First-principles data

2H-S2W (P6_3/mmc), Te_W center, substituted fraction x = 1/8 | r2SCAN+D3(BJ) | length of lattice vector a 3.237 angstrom | unit cell dimension c 12.31 angstrom | average bond length at the dopant site (6 nearest neighbors) 2.543 angstrom | change in cell volume per atom 3.557 %
chalcopyrite Sb2SnZn | GAM | stiffness matrix element C44 26.92 GPa | Poisson's ratio from the Hill-averaged bulk and shear moduli 0.231 | polycrystalline P-wave velocity 3.463 km/s | aggregate shear-wave velocity VS 2.047 km/s | elastic-constant Debye temperature TD 207.1 K [experimental value: longitudinal speed of sound = 4.03 km/s (corrected for porosity, at room temperature, by ultrasonic pulse echo, on a sintered polycrystal of 85% density), transverse speed of sound = 2.302 km/s (polycrystal, 295 K, ultrasonic pulse echo), Debye temperature = 243 K (polycrystal, from elastic constants, from pulse-echo speeds of sound extrapolated to zero porosity)]